Calculated properties

Crystal; Space group; Case; Theory; Computed smallest direct gap [eV]; experimental value
SnGe2SiO8; Imm2; -; HSE06+D3(BJ); 3.643; -
InGaN2; Pmc21; -1.5% uniaxial strain along [001], other dimensions held; PBE; 0.498; In0.5Ga0.5N (alloy, wurtzite, P63mc): band gap 1.75 eV (film, 295 K, optical absorption)
ZrCl4; P2/c; +2.4% biaxial strain in the (010) plane, other dimensions held; HSE06@PBE; 5.274; -
2H-WSSe; No. 186; +1.5% shear strain between [1-100] and [11-20]; GW (G0W0@PBE); 2.188; WSSe (alloy, P63/mmc): optical gap 1.77 eV (1 layer, micro-photoluminescence peak)
tetragonal CuRbO; No. 139; -; PW91; 1.171; -
W2S3Se; P-3m1; -; vdW-DF-C09; 1.722; -
ZrNCl; -; two-dimensional crystal; GLLB-SC; 3.719; -
chalcopyrite GaCuSe₂; No. 122; +0.5% uniaxial strain along [001]; PBEsol+D3(BJ); 0.339; unstrained GaCuSe2 (I-42d): band gap 1.7 eV (experimental value quoted from Samanta)
cubic Cd₃ZnTe₄; No. 215; -; r2SCAN; 1.256; -
β-Si3N4; P63/m; at 9 GPa; PBEsol; 4.470; Si3N4 (c (cubic), Fd-3m) at ambient pressure: band gap 4.8 eV
Mo₃S₅Te; -; two-dimensional crystal; MS2; 0.702; -
Sc4Ga3BN8; Pm; at 3 GPa; HSE06; 3.416; -
monoclinic AlInO₃; No. 8; -; PBEsol; 1.940; -
monoclinic AlScGaInO₆; No. 8; -; r2SCANh; 4.039; -
trigonal Y₃GaN₄; No. 156; -; HSE06@PBE; 1.986; -
Na3LiCl3I; R3m; +1% biaxial strain in the (0001) plane; r2SCAN+rVV10; 3.546; -
orthorhombic GeSiO₄; No. 65; +1.6% biaxial strain in the (001) plane; HSE06@PBE; 4.830; -
monoclinic Al₂In₂YN₅; No. 8; +2% uniaxial strain along [010]; RPBE; 1.557; -
rhombohedral AlF₃; -; -; PBE0@PBE; 10.70; band gap 11.0 eV (approximate value)
cubic NbTl₃Se₄; No. 217; on the lattice of Tl3VSe4; GLLB-SC; 3.133; -
rhombohedral ZrSc₂SrO₆; No. 155; -; HSE06; 4.653; -
cubic Ga₂CdO₄; No. 227; on the lattice of ZnGa2O4; PBEsol; 2.168; unstrained Ga2CdO4 (Fd-3m): band gap 3.5 eV (powder, diffuse reflectance)
monoclinic ZnCd₂MgTe₄; No. 8; +1% uniaxial strain along [001], other dimensions held; HSE06@PBE; 1.687; -
rhombohedral AlBi₂ScO₆; No. 146; -; HSE06; 4.190; -
Sc3Hf2N3O4; Immm; -; LDA; 0.263; -
Cd3SeTe2; P3m1; -0.5% uniaxial strain along [1-100]; PBE0@PBE; 1.589; -
Pb2ZrTiO6; Fm-3m; -; RPBE; 2.543; -
rhombohedral LiAgSb₂F₁₂; No. 166; -; HSE06@PBE; 3.849; -
trigonal YInScN₃; No. 164; -0.75% biaxial strain in the (0001) plane; PBE; 0.902; -
In2GaAlAs4; I-4; -; PBE0@PBE; 1.616; -
monoclinic GeHf₂N₄; No. 11; -; HSE06@PBE; 2.722; -
Na2Zn2SiSe; P4mm; -1.5% biaxial strain in the (001) plane; PBE; 0.295; -